DFT results

DFT (PBE) gives rhombohedral AlBN2 (space group R3m, #160) (biaxially strained by -2% in the (11-20) plane) a volume of 8 Å3/atom.

In experiments on BaSe (Fm-3m) at ambient pressure, the volume is 35.94 Å³/atom (diffraction). DFT (PBEsol) gives B1 BaSe (at p = 4 GPa) a volume of 33 Å3/atom.

DFT (PBEsol) predicts that tetragonal BNO4 (space group I-4, #82) has a volume of 8 Å3/atom.

As measured, HfN (Fm-3m) at ambient pressure has a volume of 11.53 Å³/atom (diffraction). DFT (LDA) gives rock-salt HfN (space group Fm-3m) (at 10 GPa) a volume of 11 Å3/atom.

Measurements on TiB2 (P6/mmm) at ambient pressure find a volume of 8.59 Å³/atom (diffraction). DFT (r2SCAN) predicts that AlB2-type TiB2 (space group P6/mmm) (at 4.5 GPa) has a volume of 8 Å3/atom.

Measurements on MoB (I41/amd) find a volume of 10.23 Å³/atom (diffraction). PET-OMAD-S (machine-learned potential) gives hexagonal MoB (space group P-6m2, #187) a volume of 11 Å3/atom.

In the lab, BN (F-43m) at ambient pressure shows a volume of 5.91 Å³/atom (diffraction). non-SCC DFTB (tight binding) gives BN (space group F-43m) (at 4 GPa) a volume of 6 Å3/atom.

In experiments on unstrained PtAl2 (Fm-3m), the volume is 17.20 Å³/atom (diffraction). DFT (PBE) gives fluorite-type PtAl2 (biaxially strained by +0.8% in the (110) plane) a volume of 18 Å3/atom.